Compound & Symmetry & Case & Functional & Average volume per atom [Å³/atom] & measured \\
\hline
WNbS₂Se₂ & #156 & (0001) biaxial strain, ε = +2.4% & PBE+D3(BJ) & 20.1 & - \\
MgZn₅O₆ & #156 & (101̄0) biaxial strain, ε = -1.5% & PET-OMAD-S (machine-learned potential) & 11.7 & - \\
BaHf₃O₆ & #123 & - & DFT-PBEsol & 13.6 & - \\
RbPbI₂Br & #47 & - & DFT (LDA) & 40.6 & - \\
B₂AsSb & #160 & - & DFT-PBEsol & 15.7 & - \\
SrCaRu₂O₆ & #121 & (001) biaxial strain, ε = -2.4% & MACE-MPA-0 (machine-learned potential) & 11.9 & - \\
Sc₃AlN₄ & #6 & [100] axis strained uniaxially by +1% & DFT-PBE & 12.9 & - \\
Ti₂NbN₃ & #71 & - & MACE-MPA-0 (machine-learned potential) & 10.0 & - \\
PtNi₃Si₄ & #6 & - & DFT-r2SCAN & 12.7 & - \\
Ba₂TiMoO₆ & #123 & - & DFT-PBE & 13.4 & - \\
Mo2GaC MAX phase & P63/mmc & - & DFT-r2SCAN & 13.3 & - \\
InAlSb₂ & #160 & - & PET-OMat-S (machine-learned potential) & 33.3 & - \\
phosphorus triiodide & #173 & - & r2SCAN+D3(BJ) & 40.3 & - \\
W₂Ru₃ & #139 & - & DFT-PBEsol & 14.4 & - \\
HgZn₃O₄ & #156 & - & MACE-MPA-0 (machine-learned potential) & 13.7 & - \\
PdAu & R-3m & - & PET-MAD-S 1.6 (machine-learned potential) & 16.3 & - \\
hcp Ru & P63/mmc & at 2.5 GPa & DFT-PBEsol & 13.2 & Ru (P63/mmc) at ambient pressure: volume 13.55 Å³/atom (diffraction) \\
LiCuSn₂ & #164 & - & MACE-MPA-0 (machine-learned potential) & 21.3 & - \\
sodium niobate & #62 & - & PET-MAD-S 1.6 (machine-learned potential) & 11.7 & NaNbO3 (Pbcm): volume 11.88 Å³/atom (diffraction) \\
YBiH₂O₄ & #6 & - & MACE-MPA-0 (machine-learned potential) & 12.2 & - \\
MgScGaO₄ & #160 & [0001] axis strained uniaxially by +4.5% & PET-OMat-S (machine-learned potential) & 11.9 & - \\
InGa2As3 & P63mc & - & SevenNet-l3i5+D3(BJ) (machine-learned potential) & 24.8 & - \\
Ir₄GeSi₃ & #146 & - & DFT-PBE & 13.9 & - \\
PdPtSbP & P3m1 & - & DFT-PBE & 19.2 & - \\